Calculated properties

melilite-type Sr2CdGe2OS6, r²SCAN-relaxed geometry | G0W0 from r2SCAN, plus r2SCAN's shift by spin-orbit coupling | calculated band gap Eg: 4.32 eV [measured: band gap = 2.95 eV (optical)]
tetragonal manganese distannide (MnSn2) (space group I4/mcm) | AM05 | formation energy: -0.04 eV per atom [measured: formation enthalpy = -27.4 kJ/mol (tetragonal, 298 K)]
tetragonal Fe2B (space group I4/mcm) | PBE0 | magnetization M: 1.67 μB per atom [measured: saturation moment per atom = 1.27 μB (extrapolated to 0 K)]
monoclinic KInSe2 (space group C2/c) | revTPSS | volume per atom: 32.5 Å³/atom [measured: volume = 31.17 Å³/atom (diffraction)]
niobium tin carbide MAX phase | revPBE+D3 | volume per atom: 15.3 Å³/atom
GdFe3(BO3)4 (space group R32) | PBE | local spin moment on Fe: 3.78 μ_B
A15 trimolybdenum silicide (space group Pm-3n) | r2SCAN | atomization energy per atom: 5.72 eV per atom
orthorhombic YAu3 (space group Pmmn) | MACE-MPA-0 (a learned potential that was trained on PBE), at its own relaxed structure and not DFT's | formation energy: -0.72 eV per atom
rutile germanium oxide (space group P42/mnm) | MS2 | formation energy: -1.76 eV per atom [measured: formation enthalpy = -580.1 kJ/mol (298.15 K)]
trigonal Cu3Mg(OH)6Cl2 (space group P-3m1) | PBE0 | calculated band gap Eg: 4.59 eV
orthorhombic silver tungsten oxide (Ag2WO4) (space group Pnn2) | HSE06+D3 | highest phonon frequency as q → 0 including the nonanalytic term: 938 cm^-1
rutile-type osmium(IV) oxide | r2SCAN | formation energy: -1.06 eV per atom [measured: formation enthalpy = -295.8 kJ/mol (298.15 K, solid-electrolyte emf with DSC heat capacity)]
double perovskite Ba2EuSbO6 | BLYP | volume per atom: 16.4 Å³/atom [measured: volume = 15.29 Å³/atom (diffraction)]
alpha-vanadium hemicarbide | r2SCAN+D4 | a: 4.501 Å | length of lattice vector b: 5.725 Å | lattice constant c: 4.992 Å [measured: a = 4.567, b = 5.744, c = 5.026 Å (diffraction, on the paper's own axes)]
blythite (Mn5Si3O12) | r2SCAN | formation energy: -2.43 eV per atom
tetragonal uranium diarsenide (UAs2) (space group P4/nmm) | rev-vdW-DF2 | formation energy: -0.67 eV per atom [measured: formation enthalpy = -252 kJ/mol (298 K)]
dhcp lanthanum metal | PBE0 | isotropic shear modulus: 15.0 GPa | E (polycrystalline average): 37.5 GPa | Poisson coefficient ν in the isotropic approximation: 0.254 | stiffness matrix element C11: 48.0 GPa | stiffness matrix element C12: 17.4 GPa | stiffness matrix element C13: 12.0 GPa [measured: shear modulus = 14.3 GPa (α, dhcp), Young's modulus = 36.6 GPa (4-layer polytype, CRC handbook value), Poisson's ratio = 0.288 (derived from other measured elastic data)]
tetragonal caesium superoxide | optB86b-vdW | a: 4.339 Å | lattice constant c: 7.243 Å [measured: a = 6.28 Å (C11, face-centred tetragonal cell)]
monoclinic KAsSe2 (space group Cc), geometry: r2SCAN-rVV10 | G0W0 from r2SCAN | calculated band gap Eg: 2.88 eV
cubic lithium hydride (LiH) (space group Fm-3m), r²SCAN-relaxed geometry | r2SCAN with independent particles and r2SCAN's gap, at long wavelengths | real part of the refractive index: 1.95 | linear birefringence: 0.000 [measured: refractive index = 1.9847 (at 589.2 nm, 298 K, prism refraction)]
hexagonal FeGe (space group P6/mmm) | r2SCAN+D4 | formation energy: -0.01 eV per atom
antifluorite disodium selenide, geometry: r2SCAN-rVV10 | r2SCAN+rVV10's gap plus its shift to 300 K, by r2SCAN's harmonic phonons, and in part a learned potential's expansion of a structure that it relaxed and DFT didn't | calculated band gap Eg: 2.21 eV
scheelite strontium tungsten oxide | r2SCAN | atomization energy per atom: 6.41 eV per atom
Ni31Si12 (space group P321) | vdW-DF-cx | magnetization M: 0.00 μB per atom
cubic potassium niobium oxide (KNbO3) (space group Pm-3m) | r2SCAN+D4 | volume per atom: 12.7 Å³/atom [measured: KNbO3 (P4mm): volume = 12.98 Å³/atom (diffraction)]
rutile iridium dioxide | HSE06+D3 | formation energy: -0.74 eV per atom [measured: formation enthalpy = -242.7 kJ/mol (298.15 K)]
tetragonal zinc manganese oxide (ZnMn2O4) (space group I41/amd) | vdW-DF2 | a: 5.835 Å | lattice constant c: 9.615 Å [measured: a = 5.75, c = 9.17 Å (hetaerolite)]
orthorhombic CsGdCdSe3 (space group Cmcm) | r2SCAN | local spin moment on Gd: 6.99 μ_B
half-Heusler titanium cobalt antimonide (space group F-43m) | r2SCAN+rVV10, corrected for spin-orbit coupling | formation energy: -0.67 eV per atom
orthorhombic Dy4GaSbS9 (space group Aea2), r²SCAN-relaxed geometry | LAK (remark: 4f levels left out) | calculated band gap Eg: 2.87 eV [measured: band gap = 2.58 eV (orthorhombic)]
orthorhombic Sr2(VO)3(SeO3)5 (space group Pnma) | HSE06+D3 | a: 16.540 Å | length of lattice vector b: 10.564 Å | lattice constant c: 8.972 Å [measured: a = 16.921, b = 10.644, c = 9.059 Å (293 K, diffraction, on the paper's own axes)]
cubic mercury(II) fluoride (HgF2) (space group Fm-3m) | HSE06 | a: 5.565 Å [measured: a = 5.54 Å (fluorite type)]